Simulation summary

Compound	Space group	System	Functional	Calculated min. direct gap [eV]	observed
3R-MoSe2	R3m	-	hybrid DFT (HSE06)	1.903	MoSe2 (P63/mmc): smallest direct gap = 1.42 eV (bulk)
Ba2LuSbO6	Fm-3m	-	hybrid DFT (HSE06)	5.341	-
SiP	R3m	-	HSE06+D3(BJ)	2.699	SiP (Cmc21): band gap = 1.71 eV
PbZr<sub>2</sub>GeS<sub>6</sub>Se<sub>2</sub>	Cm	+1% (100) biaxial strain, out-of-plane dimension fixed	r2SCAN+D3(BJ)	0.971	-
PtTiS<sub>3</sub>Se	P3m1	+1.6% (0001) biaxial strain, out-of-plane dimension fixed	r2SCAN+D3(BJ)	0.212	-
In7PSb6	I-4m2	-	hybrid DFT (HSE06)	0.283	-
Mg<sub>3</sub>PCl<sub>3</sub>	Pm	-	HSE03	2.634	-
ZnMg<sub>3</sub>Se<sub>4</sub>	Amm2	(010) plane strained biaxially by -2%	hybrid DFT (HSE06)	3.234	-